DFT results

Q: What does DFT-r2SCAN give for Ge₂N₂O in C2/m, No. 12?
A: The theoretical band gap is 1.01 eV.

Q: What does HSE06@PBE give for GaAs (4 GPa)?
A: The theoretical smallest direct gap is 1.355 eV.
Measurements on GaAs (F-43m) at ambient pressure find a band gap of 1.42 eV (300 K, bulk).

Task: estimate the DFT (LDA) result for a sheet of ZnO.
Answer: lowest optical phonon at the zone centre (negative if imaginary) 110.3 cm⁻¹

Task: estimate the MACE-MPA-0 (machine-learned potential) result for H₂CdSiO₄ in Pm, No. 6 (remark: without LO-TO splitting).
Answer: top optical phonon 2896 cm⁻¹

Task: estimate the DFT (LDA) result for a sheet of TiZrSb₂Br₂ (remark: doubtful).
Answer: density of states within about 0.2 eV of the Fermi level 0.644 states/eV per atom

Task: estimate the DFT-PBEsol result for V₆SiGe in P6̄m2, No. 187.
Answer: theoretical band gap 0.00 eV

Task: estimate the DFT-PBEsol result for LiCs₂AsI₆ in P4/mmm, No. 123 ((001) biaxial strain, ε∥ = +3%, ε⊥ = 0).
Answer: density of states within about 0.2 eV of the Fermi level 0.392 states/eV per atom, energy relative to the unstrained cell 9.193 meV/atom and mean in-plane stress, positive in tension 1.203 GPa

Q: What does DFT-PBE give for Ti3Ni3GeSi2 in P-6?
A: The volume is 13.5 Å³ per atom.

Task: estimate the PBEsol+D3(BJ) result for cadmoselite (CdSe).
Answer: lowest optical phonon at the zone centre (negative if imaginary) 29.33 cm⁻¹

Task: estimate the PBE+U result for Cu2NiInF7 in Imma.
Answer: energy of formation -2.02 eV per atom

Task: estimate the vdW-DF2 result for Ga₄Sb₃Bi in Cm, No. 8 (Cm-ordered, unlike-pair fraction 46%).
Answer: energy relative to the Pm order 0.020 meV/atom

Task: estimate the r²SCAN+D3(BJ) result for Pt₃TeSe₅ in P3m1, No. 156 (biaxially strained by +2.4% in the (0001) plane).
Answer: lattice constant a 3.881 Å, lattice constant c 14.78 Å, density 9.545 g/cm³, mean distance to the nearest neighbour 2.565 Å, shortest distance from Pt to its first shell of neighbours 2.549 Å and longest distance from Pt to its first shell of neighbours 2.633 Å

Task: estimate the PBEsol+D3 result for Zn₃Mg₂O₅ in R3m, No. 160 (-1% [0001] uniaxial strain).
Answer: hole mass (harmonic mean over directions) 0.820 m_e, energy relative to the unstrained cell 0.579 meV/atom and uniaxial stress, positive in tension -1.586 GPa

Task: estimate the DFT-PBEsol result for Ge₃SiO₈ in R3̄, No. 148 (+1.6% [11̄00] uniaxial strain).
Answer: lattice constant c 8.145 Å, density 6.107 g/cm³, mean distance to the nearest neighbour 1.859 Å, shortest distance from Ge to its first shell of neighbours 1.893 Å, longest distance from Ge to its first shell of neighbours 1.974 Å and mean transverse strain -0.370 %

Task: estimate the DFT-PBEsol result for AgTi₂ in I4/mmm, No. 139 (remark: without LO-TO splitting).
Answer: top optical phonon 297 cm⁻¹

Task: estimate the GLLB-SC result for a sheet of TiPbBr₆ (+3.2% uniaxial strain along the shortest lattice vector) (remark: doubtful).
Answer: mean electron mass 3.21 electron masses

Task: estimate the DFT-PBE result for a sheet of Mo₂S₃Se (+2% equibiaxial in-plane strain).
Answer: theoretical smallest direct gap 1.402 eV

Task: estimate the SevenNet-0 (machine-learned potential) result for RuHfSr₂O₆ in P4/mbm, No. 127.
Answer: volume 13.2 Å³ per atom

Task: estimate the DFT-r2SCAN result for TaLaO₄ in P2/c, No. 13 (+1% [001] uniaxial strain).
Answer: hole mass (harmonic mean over directions) 1.920 m_e, energy relative to the unstrained cell 0.787 meV/atom and uniaxial stress, positive in tension 1.853 GPa

Q: What does PET-OMat-S (machine-learned potential) give for Cu₂SSe in P3m1, No. 156?
A: The volume is 18.6 Å³ per atom.

Task: estimate the MACE-MPA-0 (machine-learned potential) result for SiO2 in P6222 (remark: without LO-TO splitting).
Answer: top optical phonon 1162 cm⁻¹
In experiments on SiO2 (rutile (stishovite), P42/mnm), the highest zone-centre phonon is 967 cm⁻¹ (Raman scattering).

Q: What does SevenNet-l3i5+D3(BJ) (machine-learned potential) give for Ga₄TeSeS₂ in P3m1, No. 156 (remark: without LO-TO splitting)?
A: The top optical phonon is 296 cm⁻¹.

Task: estimate the revPBE result for NiIrY₂ in Fm3̄m, No. 225.
Answer: density of states within about 0.2 eV of the Fermi level 0.547 states/eV per atom and mean Fermi velocity 5.902 10⁵ m/s

Q: What does vdW-DF-cx give for SnNbPb₂O₆ in Pmm2, No. 25?
A: The density of states within about 0.2 eV of the Fermi level is 0.129 states/eV per atom.